r2SCAN+rVV10 predicts that BSe (space group No. 166) has a volume of 16.3 Å³/atom.
HSE06+D3(BJ) predicts that ordered Zr2PSe1.5S0.5 (space group No. 6) (-1.5% uniaxial strain along [100]) has a volume of 20.4 Å³/atom.
In the lab, SrIn2P2 (P63/mmc) shows a volume of 25.86 Å³/atom (90 K, diffraction). SCAN+rVV10 predicts that SrIn2P2 (space group No. 194) has a volume of 25.9 Å³/atom.
r2SCAN+SOC gives ordered BeZnTe0.5S1.5 (space group No. 6) a volume of 18.9 Å³/atom.
r2SCAN+SOC predicts that TaZr2W2Mo (space group No. 38) has a volume of 18.0 Å³/atom.
HSE06 predicts that Mg2Zr2Zn (space group No. 139) has a volume of 20.7 Å³/atom.
LDA predicts that 2H-NbS2 has a volume of 17.5 Å³/atom.
LDA predicts that ordered PbCdS1.5Te0.5 (space group No. 8) (remark: doubtful: it relaxed to a cell whose proportions differ from the given one's by over 8%) has a volume of 23.9 Å³/atom.